Computed values

Q: What does hybrid DFT (HSE06) give for CaPbMn$_{2}$F$_{8}$ [Cmmm, #65]?
A: The calculated least direct gap is 5.34 eV and the calculated band gap with spin-orbit coupling is 4.85 eV.

Task: estimate the GW (G₀W₀@r²SCAN) result for orthorhombic Ca$_{3}$AsN.
Answer: calculated least direct gap 2.12 eV, quasiparticle weight at valence top 0.75, quasiparticle weight at conduction bottom 0.78, calculated band gap with spin-orbit coupling 2.09 eV and calculated least direct gap with spin-orbit coupling 2.09 eV

Task: estimate the hybrid DFT (HSE06) result for Fr$_{2}$TiF$_{5}$ [Pmmm, #47].
Answer: calculated least direct gap 3.17 eV and calculated band gap with spin-orbit coupling 3.15 eV

Q: What does GW (G₀W₀@r²SCAN) give for Ca$_{2}$Zn$_{2}$P$_{3}$ [C2/m, #12]?
A: The calculated least direct gap is 1.24 eV, the quasiparticle weight at valence top is 0.76, the quasiparticle weight at conduction bottom is 0.78, the calculated band gap with spin-orbit coupling is 1.18 eV and the calculated least direct gap with spin-orbit coupling is 1.24 eV.

Task: estimate the hybrid DFT (HSE06) result for Cs4RhO4 [I4/m].
Answer: calculated least direct gap 2.60 eV

Task: estimate the DFT (r2SCAN) result for Na$_{3}$LiBe$_{2}$F$_{8}$ [P2$_{1}$/c, #14].
Answer: calculated least direct gap 8.18 eV

Task: estimate the hybrid DFT (HSE06) result for Cr(N2H5)2(SO4)2 [P-1].
Answer: calculated least direct gap 4.39 eV

Q: What does hybrid DFT (HSE06) give for Cu$_{4}$VCl$_{6}$F [Cm, #8]?
A: The calculated least direct gap is 1.07 eV.

Task: estimate the hybrid DFT (HSE06) result for Ba3ThF10 [Cmcm, #63].
Answer: calculated least direct gap 8.79 eV, calculated band gap with spin-orbit coupling 8.60 eV and calculated least direct gap with spin-orbit coupling 8.60 eV

Task: estimate the hybrid DFT (HSE06) result for HgMoCl$_{6}$ [P$\bar{1}$, #2].
Answer: calculated least direct gap 1.76 eV

Task: estimate the hybrid DFT (HSE06) result for Tl2SrMgF6 [C2/m].
Answer: calculated least direct gap 5.46 eV, calculated band gap with spin-orbit coupling 5.23 eV and calculated least direct gap with spin-orbit coupling 5.24 eV

Task: estimate the hybrid DFT (HSE06) result for PbTi2O5 [Pmmn].
Answer: calculated least direct gap 3.98 eV, calculated band gap with spin-orbit coupling 3.74 eV and calculated least direct gap with spin-orbit coupling 3.96 eV

Task: estimate the hybrid DFT (HSE06) result for BaPbMnSe$_{3}$ [Cmcm, #63].
Answer: calculated least direct gap 2.20 eV and calculated band gap with spin-orbit coupling 1.88 eV

Task: estimate the hybrid DFT (HSE06) result for LiIO3 [Pna21].
Answer: calculated least direct gap 5.32 eV, calculated band gap with spin-orbit coupling 5.23 eV and calculated least direct gap with spin-orbit coupling 5.23 eV
In the lab, LiIO3 (P63) shows a band gap of 4.43 eV (experimental indirect gap at room temperature).

Task: estimate the hybrid DFT (HSE06) result for NaCdVO4 [Cmcm].
Answer: calculated least direct gap 4.53 eV and calculated band gap with spin-orbit coupling 4.36 eV

Q: What does hybrid DFT (HSE06) give for Zn$_{2}$PdCl$_{8}$ [C2/m, #12]?
A: The calculated least direct gap is 2.18 eV and the calculated band gap with spin-orbit coupling is 2.05 eV.

Task: estimate the hybrid DFT (HSE06) result for Sr$_{2}$CeUO$_{6}$ [P2$_{1}$/c, #14].
Answer: calculated least direct gap 3.06 eV

Q: What does hybrid DFT (HSE06) give for calcite-type manganese(II) carbonate?
A: The calculated least direct gap is 5.60 eV.

Q: What does hybrid DFT (HSE06) give for K2SiO2(NH2)2 [P21/c]?
A: The calculated least direct gap is 5.67 eV and the calculated band gap with spin-orbit coupling is 5.67 eV.

Q: What does hybrid DFT (HSE06) give for C$_{8}$H$_{10}$Br$_{2}$N$_{6}$Zn [P$\bar{1}$, #2]?
A: The calculated least direct gap is 3.82 eV and the calculated band gap with spin-orbit coupling is 3.80 eV.

Task: estimate the hybrid DFT (HSE06) result for Zr(NH$_{3}$)F$_{4}$ [P$\bar{1}$, #2].
Answer: calculated least direct gap 7.00 eV and calculated band gap with spin-orbit coupling 6.81 eV

Task: estimate the hybrid DFT (HSE06) result for Na$_{6}$BrCl$_{5}$ [C2/m, #12].
Answer: calculated least direct gap 6.17 eV and calculated band gap with spin-orbit coupling 6.08 eV

Task: estimate the hybrid DFT (HSE06) result for NaTiSe$_{2}$ [R$\bar{3}$m, #166].
Answer: calculated least direct gap 1.98 eV

Q: What does hybrid DFT (HSE06) give for Li2PdNpO6 [R3]?
A: The calculated least direct gap is 2.63 eV.

Task: estimate the hybrid DFT (HSE06) result for LiSr$_{2}$TcH$_{6}$ [P$\bar{3}$m1, #164].
Answer: calculated least direct gap 2.91 eV and calculated band gap with spin-orbit coupling 2.74 eV

Q: What does hybrid DFT (HSE06) give for lead(II) sulfide [P6$_{3}$/m, #176]?
A: The calculated least direct gap is 2.26 eV, the calculated band gap with spin-orbit coupling is 1.54 eV and the calculated least direct gap with spin-orbit coupling is 1.62 eV.
When PbS (Fm-3m) is measured, the band gap is 0.41 eV (bulk). When PbS (rocksalt, Fm-3m) is measured, the smallest direct gap is 0.41 eV (300 K).

Task: estimate the hybrid DFT (HSE06) result for Ca5As4P4 [C2/m].
Answer: calculated least direct gap 1.72 eV and calculated band gap with spin-orbit coupling 1.68 eV

Q: What does hybrid DFT (HSE06) give for VSb$_{2}$F$_{8}$ [C2/c, #15]?
A: The calculated least direct gap is 2.82 eV and the calculated band gap with spin-orbit coupling is 2.74 eV.

Task: estimate the GW (G₀W₀@r²SCAN) result for ordered Hg$_{0.25}$Cd$_{0.75}$S [Pmn2$_{1}$, #31].
Answer: calculated least direct gap 1.90 eV, quasiparticle weight at valence top 0.76, quasiparticle weight at conduction bottom 0.80, calculated band gap with spin-orbit coupling 1.90 eV and calculated least direct gap with spin-orbit coupling 1.90 eV

Task: estimate the hybrid DFT (HSE06) result for La$_{2}$CuGaS$_{5}$ [Cmc2$_{1}$, #36].
Answer: calculated least direct gap 1.97 eV and calculated band gap with spin-orbit coupling 1.90 eV

Task: estimate the hybrid DFT (HSE06) result for Cs$_{2}$MoO$_{2}$F$_{4}$ [Cmc2$_{1}$, #36].
Answer: calculated least direct gap 5.28 eV and calculated band gap with spin-orbit coupling 5.26 eV

Q: What does hybrid DFT (HSE06) give for TaVO$_{5}$ [Pnma, #62]?
A: The calculated least direct gap is 3.58 eV, the calculated band gap with spin-orbit coupling is 3.54 eV and the calculated least direct gap with spin-orbit coupling is 3.57 eV.